Computed values

B2O3 in Cmcm by r2SCAN meta-GGA -> average volume per atom 10.0 Å3/atom [expt.: B2O3 (P3121): volume = 9.05 Å³/atom (diffraction)]
Ag1 Bi1 Cd1 Se3 in Cmcm, no. 63 by r2SCAN meta-GGA -> average volume per atom 24.5 Å3/atom
Cr1 Mn2 Na1 O6 in P6_3/mcm, no. 193 by r2SCAN+U -> average volume per atom 12.4 Å3/atom
F6 Ra1 Th1 in R-3c, no. 167 by r2SCAN+rVV10 -> average volume per atom 16.2 Å3/atom
Cl1 Sb3 Sr6 in R-3c, no. 167 by r2SCAN+rVV10 -> average volume per atom 35.8 Å3/atom
Ag1 Ba1 P1 in P6_3/mmc, no. 194 by GGA-PBE -> average volume per atom 26.5 Å3/atom [expt.: volume = 25.76 Å³/atom (diffraction)]
CsRa2SbBr2 in P-3m1 by r2SCAN+rVV10 -> average volume per atom 45.9 Å3/atom
Cr2 Li1 O6 Ru1 in R3, no. 146 by r2SCAN meta-GGA -> average volume per atom 9.7 Å3/atom
Cl9 Fe2 K3 in Cm, no. 8 by r2SCAN+U+rVV10 -> average volume per atom 24.6 Å3/atom
MnCu3 in P63/mmc by r2SCAN meta-GGA -> average volume per atom 12.2 Å3/atom
Al1 Ba1 N7 O2 Si5 in P1, no. 1 by r2SCAN meta-GGA -> average volume per atom 12.2 Å3/atom
Ca1 Cl5 Rb1 Sr1 in Ima2, no. 46 by r2SCAN+rVV10 -> average volume per atom 26.7 Å3/atom
strontium metatantalate in Pbcn, no. 60 by r2SCAN+rVV10 -> average volume per atom 13.2 Å3/atom [expt.: SrTa2O6 (Pnma): volume = 13.12 Å³/atom (diffraction)]
Co2 O4 V1 in Imma, no. 74 by r2SCAN meta-GGA -> average volume per atom 10.3 Å3/atom
H5 O10 P3 in Cm, no. 8, no spin by r2SCAN+rVV10 -> average volume per atom 9.8 Å3/atom
FeSbO4 in P2/c by r2SCAN meta-GGA -> average volume per atom 12.3 Å3/atom